formula & symmetry & system & method & result & expt. \\
\hline
CdI2-type tin(IV) selenide & - & (0001) plane strained biaxially by -1.5% & HSE12s & calculated smallest valence-to-conduction band gap at the same k-point 1.842 eV & unstrained SnSe2 (CdI2 type, P-3m1): smallest direct gap = 1.62 eV (single crystal, 300 K, forbidden direct transitions, optical absorption edge) \\
In$_{2}$GaAlO$_{6}$ & P$\bar{6}$m2 & (0001) plane strained biaxially by +2.4% & PBE0 & calculated smallest valence-to-conduction band gap at the same k-point 4.339 eV & - \\
Cd$_{4}$HgS$_{4}$Te & Imm2 & (001) plane strained biaxially by -1% & r²SCAN & calculated smallest valence-to-conduction band gap at the same k-point 0.601 eV & - \\
selenium(IV) oxide & P4$_{2}$/mbc & - & r²SCAN & calculated smallest valence-to-conduction band gap at the same k-point 4.318 eV & - \\
Se & P3121 & +1.5% shear strain between [11-20] and [0001] & HSE06+D3(BJ) & calculated smallest valence-to-conduction band gap at the same k-point 1.200 eV & unstrained Se (P3221): smallest direct gap = 1.95 eV (at an unstated temperature) \\
Cs$_{2}$KCo$_{3}$Se$_{6}$ & C2/m & (100) plane strained biaxially by -1.2% & r²SCAN & calculated smallest valence-to-conduction band gap at the same k-point 1.043 eV & - \\
wurtzite cadmium sulphide & - & - & DD-r²SCANH & calculated smallest valence-to-conduction band gap at the same k-point 2.560 eV & band gap = 2.42 eV (hexagonal) \\
Hg$_{3}$Zn$_{3}$S$_{4}$Se$_{2}$ & P3m1 & - & SCAN & calculated smallest valence-to-conduction band gap at the same k-point 0.490 eV & - \\
NiAs-type magnesium telluride & P6$_{3}$/mmc & (11$\bar{2}$0) plane strained biaxially by -1.5% & AM05 & calculated smallest valence-to-conduction band gap at the same k-point 1.869 eV & unstrained MgTe (F-43m): band gap = 3.5 eV (quoted in the Experimental column of Table 1) \\
Al6PAs3Sb2 & P3m1 & on the lattice of Ga6PAs3Sb2 & HSE06 & calculated smallest valence-to-conduction band gap at the same k-point 1.188 eV & - \\
magnesium metasilicate & P2$_{1}$/m & - & DD-RSH-CAM & calculated smallest valence-to-conduction band gap at the same k-point 9.679 eV & MgSiO3 (enstatite, Pbca): band gap = 8.8 eV (300 K, normal-incidence specular reflectance) \\
CdIn$_{2}$SiN$_{4}$ & I$\bar{4}$2m & under 10 GPa pressure & LDA & calculated smallest valence-to-conduction band gap at the same k-point 1.123 eV & - \\
Ga$_{5}$P$_{3}$Sb$_{2}$ & R3m & ε = +1.6% along [11$\bar{2}$0], all other strain components zero & HISS & calculated smallest valence-to-conduction band gap at the same k-point 0.672 eV; E(ε) − E(0) 3.074 meV atom⁻¹; σ (uniaxial, tension positive) 2.528 GPa & - \\
SiGe & C2/m & - & optB86b-vdW & calculated smallest valence-to-conduction band gap at the same k-point 0.819 eV & - \\
NaLuPo2 & R-3m & +2.4% uniaxial strain along [11-20] & vdW-DF-C09 & calculated smallest valence-to-conduction band gap at the same k-point 1.506 eV & - \\
Ca$_{2}$SSe & P4/mmm & (001) plane strained biaxially by -0.75% & HSE06 & calculated smallest valence-to-conduction band gap at the same k-point 3.183 eV & - \\